## LiBa3Rh (space group P6_3/mmc, #194)
r2SCAN+rVV10, quasi-harmonic to first order results
direction-averaged linear expansion coefficient αL(300 K) computed with the r2SCAN functional: 24.9 ×10⁻⁶ K⁻¹
average Grüneisen parameter at room temperature (r2SCAN): 0.83

## wurtzite AlN (space group P6_3mc, #186)
GW (G₀W₀@r2SCAN) results
calculated band-gap energy: 6.36 eV
experiment: band gap 6.2 eV (adamantine, 300 K)

## Cs2AgAu (space group Fm-3m)
r2SCAN+rVV10 results
calculated band-gap energy: 0.27 eV

## PtH (space group P63/mmc)
r2SCAN results
density: 18.01 g/cm³
decomposition energy ΔEd (compound minus competing phases): 280 meV per atom
crystal binding energy relative to isolated atoms: 3.73 eV/atom
electronic density of states at the Fermi level N(EF): 0.24 per eV per atom

## rock-salt NdN
HSE06 results
remark: 4f levels left out
calculated smallest direct gap: 0.66 eV

## Cs2AgIBr2 (space group Cmc2_1, #36)
HSEsol results
calculated smallest direct gap: 3.42 eV
calculated band gap with SOC: 3.33 eV
density: 3.78 g/cm³
decomposition energy ΔEd (compound minus competing phases): 88 meV per atom
experiment: Cs2AgIBr2 (Pnma): band gap 3.53 eV (powder, UV-vis absorption), optical gap 3.53 eV (powder, UV-vis spectrum)

## ZrNbSi (space group Pnma, #62)
r2SCAN results
average volume per atom: 18.1 Å³ per atom

## AcN (space group Fm-3m, #225)
optB88-vdW results
density: 9.46 g/cm³
electronic density of states at the Fermi level N(EF): 0.11 per eV per atom